Compound; Space group; Case; Functional; Remark; Result; experiment
wurtzite boron phosphide; -; at 4 GPa; GFN1-xTB (tight binding); -; volume 11.7 Å³ per atom; BP (F-43m) at ambient pressure: volume = 11.77 Å³/atom (diffraction)
galena (lead(II) sulfide); Fm-3m, No. 225; +1% biaxial strain in the (001) plane; DFT-PBEsol; -; computed band gap 0.26 eV; unstrained PbS (Fm-3m): band gap = 0.41 eV (direct)
B2 HfRu; Pm-3m, No. 221; -; AM05; -; computed band gap 0.00 eV; -
scheelite-type silver perrhenate; -; on the lattice of NaReO4; DFT (r2SCAN); -; mean distance from the Ag site to its 8 nearest neighbours 2.543 Å; -
3C-silicon carbide; F-43m, No. 216; -; GW (G0W0 from PBE); -; computed smallest direct gap 5.629 eV; smallest direct gap = 6.0 eV (3C, 298 K)
InAl2N3; I-4m2; -3% biaxial strain in the (001) plane; GLLB-SC; doubtful; hole mass (harmonic mean over directions) 0.643 m_e; -
cesium bromide; Fm-3m, No. 225; on the lattice of CsCl; HSE06@PBE; -; computed band gap 5.84 eV; unstrained CsBr (Pm-3m): band gap = 7.18 eV
HfNbB2; R-3m; -; DFT-PBEsol; without LO-TO splitting; top optical phonon 622 cm⁻¹; -
LiMg2P2; I4/mmm, No. 139; -; rev-vdW-DF2; -; energy of formation -0.41 eV per atom; -
barium digermanide; P-3m1, No. 164; -; DFT-PBEsol; doubtful: differences from other cells or methods may come from unequal k-meshes, smearings or other settings; "mean linear thermal expansion coefficient at 300 K 13.24 10⁻⁶/K; thermal expansion coefficient across the c axis at 300 K 13.62 10⁻⁶/K; thermal expansion coefficient along the c axis at 300 K 12.48 10⁻⁶/K; mean Grüneisen parameter at 300 K 1.299"; -
AgAl3PtRh; P4mm, No. 99; on the lattice of RhPtNiAl3; DFT-PBE; -; density of states within about 0.2 eV of the Fermi level 0.361 states/eV per atom; -
gamma-magnesium orthosilicate; -; -; PBE+D3; -; computed band gap 5.08 eV; Mg2SiO4 (forsterite, Pnma): band gap = 8.4 eV (single crystal)
CMo2NTi2; I-4m2, No. 119; -; MACE-MPA-0 (machine-learned potential); -; "shear modulus (Hill average) 84.40 GPa; Young's modulus (Hill average) 215.8 GPa; elastic constant C11 417.9 GPa; elastic constant C12 157.5 GPa; elastic constant C13 107.7 GPa; elastic constant C33 137.6 GPa"; -
CdS; Cmc21; -; DFT-PBEsol; -; bulk modulus 62 GPa; CdS (P63mc): bulk modulus = 59 GPa
ordered Sn0.25Si0.25Ge0.5; P-4m2, No. 115; -; DFT-PBEsol; without LO-TO splitting; top optical phonon 365 cm⁻¹; -
AlCoRhTa; P4mm, No. 99; -; MACE-MPA-0 (machine-learned potential); without LO-TO splitting; top optical phonon 307 cm⁻¹; -